Calculations on Sr6YRh(BO3)6 [R-3] with r2SCAN yield a magnetic moment per atom of 0.0 Bohr magnetons per atom.
With r2SCAN, we obtain for Hf3Ti2Sb3 [P63/mcm, No. 193] a ρ of 10.25 g/cm3, an energy relative to competing phases of 30 meV/atom, a crystal binding energy relative to isolated atoms of 5.08 eV/atom and a DOS at the Fermi level of 0.80 per eV per atom.
Calculations on Ta2Ni3Ge(11-21) [P63/mmc, No. 194] with r2SCAN yield a surface energy of 2.5 J/m^2.
Calculations on TiAs2-type HfSb2 with r2SCAN yield a bulk modulus of 89 GPa.
With r²SCAN+rVV10, we obtain for ordered ZnSe0.8S0.2(130) [I-4, No. 82] a surface energy of 0.7 J/m^2.
Calculations on GeS2 [P21/c] with HSE06 yield a theoretical electronic band gap of 3.2 eV. Experimentally, GeS2 (amorphous) has an optical gap of 3.2 eV (298 K, approximate).
Calculations on chalcopyrite ZnSiAs2 [I-42d, No. 122] with r²SCAN+D4 yield a ρ of 4.76 g/cm3 and an energy relative to competing phases of -112 meV/atom. As measured, ZnSiAs2 (I-42d) has a density of 4.7 g/cm³ (chalcopyrite).
Calculations on cubic SrTiO3 [Pm-3m, No. 221] with r²SCANh yield a theoretical electronic band gap of 3.1 eV. When it is measured, the band gap is 3.25 eV (perovskite, ellipsometry).
Calculations on the (111) surface of TiW [Cmmm] with RPBE yield a ΔE_O (RPBE) of -2.21 eV, a ΔE_C (RPBE) of 0.53 eV and a RPBE adsorption energy difference E_ads(C) − E_ads(O) of 2.74 eV.
Calculations on LiCu6Au12(0001) [R-3, No. 148] with r2SCAN yield a work function Φ of 4.9 eV.
With r2SCAN, we obtain for Zr8O3N2 [C2/m, No. 12] a magnetic moment per atom of 0.0 Bohr magnetons per atom.
With r2SCAN, we obtain for Cu2MoO4 [P-1] (no spin) a theoretical E_g (direct) of 1.06 eV.
Calculations on Sc3N2(001) [C2/m, No. 12] with r2SCAN yield a work function Φ of 3.2 eV.
With r2SCAN, we obtain for AuSi15C16 [Cm, No. 8] a ρ of 3.95 g/cm3, an energy relative to competing phases of 192 meV/atom and a crystal binding energy relative to isolated atoms of 6.19 eV/atom.
With r²SCAN, against HSE06's band edges, we obtain for S on Cl's site in La2NHCl2 [Ibam] a defect donor level below the conduction band edge of 2.31 eV, an E_A − E_V of 1.71 eV and an ionization energy of the deepest defect level, measured from the nearer band edge of 1.71 eV.
With r²SCAN, from the elastic constants, we obtain for RhSi [Pnma, No. 62] a compressional wave speed in the polycrystal of 6.65 km/s, a polycrystalline shear wave velocity v_s of 3.63 km/s and a Debye temperature (T_D) derived from the elastic tensor of 500 K.